BaIn2Te4 (space group I422), neutral Te vacancy, 28-atom cell, from the pure elements | PBEsol | defect formation energy 1.60 eV
6R-Se<sub>2</sub>Ta, tungsten replacing tantalum (WTa) (site 1 of 2), 1 out of 8 | optB88-vdW (remark: doubtful: it includes the strain energy of another functional's geometry) | ΔE<sub>sub</sub> 1.62 eV
wurtzite MgTe, molybdenum replacing magnesium (MoMg), 1 out of 24 | PBEsol | ΔE<sub>sub</sub> 4.80 eV
C<sub>5</sub>Nb<sub>4</sub>V (space group #12) | r2SCAN+SOC (remark: doubtful: it includes the strain energy of another functional's geometry) | formation energy from the elements -0.64 eV per atom
Ti9NbZn2 (space group P4/mmm), Hf substituting for Ti (site 2 of 4), 1 in 18 | PET-OMAD-S (machine-learned potential) | ΔE<sub>sub</sub> 0.22 eV
FOV (space group #92), (001) surface plane, 9.1 Å thick film | HSE12 | calculated band gap E<sub>g</sub> 2.99 eV
Mo<sub>8</sub>Ru (space group #139), neutral antisite ruthenium on the molybdenum sublattice (RuMo) (next to 8 Mo), 27 atoms per supercell | HSE06 | D(E) averaged from about 0.4 eV below to about 0.4 eV above E<sub>F</sub> 0.677 states/eV per atom
Al<sub>2</sub>O<sub>8</sub>SnW (space group #8), antimony replacing tin (SbSn), 1 out of 4 | PBEsol (remark: doubtful: the moment doesn't fit the electron count, so bands are partly filled on this k-mesh) | net spin magnetization integrated over the cell 0.579 Bohr magnetons | largest local spin magnetic moment μ<sub>spin</sub> 0.184 Bohr magnetons
La<sub>2</sub>OY<sub>2</sub> (space group #123), neutral interstitial yttrium (Y<sub>i</sub>), 30-atom supercell, referenced to the pure elements | r2SCAN | defect formation energy 3.78 eV
BaSb<sub>2</sub>Zn<sub>2</sub> (space group #129), (100) surface plane, 7.6 Å thick film | BEEF-vdW | vacuum work function 3.81 eV
Ga<sub>2</sub>GeNa<sub>2</sub>S<sub>6</sub> (space group #43) | HSE06 | calculated widest band gap in the vicinity of the Fermi level 3.865 eV | calculated gap between the highest occupied and lowest unoccupied levels 3.865 eV; vs lab value: band gap 3.1 eV
Pt<sub>2</sub>Ti, (010) film, thickness t ≈ 8 Å | HSE06 | vacuum work function 4.53 eV